Calculated properties

Q: What does r²SCAN give for YCu4Hg [F-43m]?
A: The rigidity modulus is 52 GPa and the modulus of elasticity in tension is 136 GPa.

Task: estimate the r²SCAN result for hexagonal BaY6Mg2O12 [P-6].
Answer: atomic volume 13.9 Å^3/atom

Task: estimate the r²SCAN result for LuBiO3 [R3c].
Answer: magnetic moment per atom 0.00 Bohr magnetons per atom

Q: What does r2SCAN+rVV10 give for orthorhombic CuAlSnS4 [Imma]?
A: The atomic volume is 18.8 Å^3/atom.

Q: What does r²SCAN give for zinc-blende indium(III) phosphide [F-43m]?
A: The atomic volume is 25.8 Å^3/atom.
In the lab, it shows a volume of 25.41 Å³/atom (diffraction).

Q: What does HSE give for tetragonal Cu2HgSiS4 [I-42m]?
A: The theoretical lowest direct bandgap is 1.57 eV.

Task: estimate the r²SCAN result for Dy4AlS2 [Cmcm].
Answer: atomic volume 24.2 Å^3/atom

Q: What does r2SCAN+rVV10 give for LiZrSe2 [P-3m1]?
A: The rigidity modulus is 41 GPa and the modulus of elasticity in tension is 99 GPa.